How well do first-principles methods describe NaCl-type YbAs?

### Density
| source | value | notes |
|---|---|---|
| r²SCAN | 8.54 g/cm³ | calculated |
| GGA-PBEsol | 9.17 g/cm³ | calculated |
| r2SCAN+rVV10 | 8.68 g/cm³ | calculated |
| expt. | 8520 kg/m³, or 8.52 g/cm³ | NaCl structure, single crystal, X-ray lattice constants |

### C12
| source | value | notes |
|---|---|---|
| rev-vdW-DF2 | 14.9 GPa | calculated |
| BEEF-vdW | 13.6 GPa | calculated |
| vdW-DF2 | 17.9 GPa | calculated |
| optB86b-vdW | 14.8 GPa | calculated |
| vdW-DF3-opt2 | 14.9 GPa | calculated |
| LDA | 14.5 GPa | calculated |
| GGA-PBE | 15.8 GPa | calculated |
| BLYP | 18.2 GPa | calculated |
| SCAN | 18.3 GPa | calculated |
| RPBE | 15.7 GPa | calculated |
| revTPSS | 11.5 GPa | calculated |
| revPBE | 15.7 GPa | calculated |
| PBE+D3 | 12 GPa | calculated |
| GGA-PBEsol | 14.4 GPa | calculated |
| expt. | 147.8 GPa | NaCl structure, single crystal, Brillouin scattering |

### Band gap
| source | value | notes |
|---|---|---|
| HSE06+D3 | 0.00 eV | calculated |
| SCAN | 0.00 eV | calculated |
| revTPSS | 0.00 eV | calculated |
| LDA | 0.00 eV | calculated |
| r2SCAN+rVV10, corrected for spin-orbit coupling | 0.00 eV | calculated |
| rev-vdW-DF2 | 0.00 eV | calculated |
| r²SCAN | 0.00 eV | calculated |
| HSE | 0.00 eV | calculated |
| PBE+D3 | 0.00 eV | calculated |
| GGA-PBEsol | 0.00 eV | calculated |
| GGA-PBE | 0.00 eV | calculated |
| revPBE+D3 | 0.00 eV | calculated |
| PBE0 | 0.00 eV | calculated |
| vdW-DF-cx | 0.00 eV | calculated |
| expt. | 0 eV | a metal, no gap |

### C44
| source | value | notes |
|---|---|---|
| optB86b-vdW | 17.6 GPa | calculated |
| rVV10 | 17.5 GPa | calculated |
| rev-vdW-DF2 | 17.7 GPa | calculated |
| BLYP | 17.1 GPa | calculated |
| SCAN | 20.1 GPa | calculated |
| optB88-vdW | 17.7 GPa | calculated |
| vdW-DF3-opt2 | 17.9 GPa | calculated |
| BEEF-vdW | 14.1 GPa | calculated |
| RPBE | 15 GPa | calculated |
| LDA | 19.3 GPa | calculated |
| revPBE+D3 | 16.4 GPa | calculated |
| GGA-PBE | 16.2 GPa | calculated |
| PBE+D3 | 16.7 GPa | calculated |
| GGA-PBEsol | 17.6 GPa | calculated |
| expt. | 47 GPa | NaCl structure, single crystal, Brillouin scattering |

### C11
| source | value | notes |
|---|---|---|
| vdW-DF3-opt2 | 160 GPa | calculated |
| rVV10 | 146 GPa | calculated |
| revPBE | 130 GPa | calculated |
| AM05 | 162 GPa | calculated |
| GGA-PBEsol | 167 GPa | calculated |
| LDA | 185 GPa | calculated |
| revPBE+D3 | 179 GPa | calculated |
| PBE+D3 | 169 GPa | calculated |
| revTPSS | 166 GPa | calculated |
| GGA-PBE | 143 GPa | calculated |
| RPBE | 125 GPa | calculated |
| BEEF-vdW | 128 GPa | calculated |
| vdW-DF-cx | 168 GPa | calculated |
| optB88-vdW | 152 GPa | calculated |
| expt. | 250.5 GPa | NaCl structure, single crystal, Brillouin scattering |

### Bulk modulus
| source | value | notes |
|---|---|---|
| OFR2 | 66.3 GPa | calculated |
| revPBE+D3 | 65.4 GPa | calculated |
| rVV10 | 59.6 GPa | calculated |
| GGA-PBEsol | 65.3 GPa | calculated |
| GGA-PBE | 58.1 GPa | calculated |
| vdW-DF3-opt2 | 63.2 GPa | calculated |
| RPBE | 52.2 GPa | calculated |
| vdW-DF-cx | 66.2 GPa | calculated |
| LDA | 71.4 GPa | calculated |
| SCAN | 66.2 GPa | calculated |
| BEEF-vdW | 51.6 GPa | calculated |
| optB88-vdW | 61.5 GPa | calculated |
| vdW-DF2 | 50.5 GPa | calculated |
| optB86b-vdW | 63.4 GPa | calculated |
| expt. | 85 GPa | 295 K, synchrotron powder X-ray diffraction under pressure |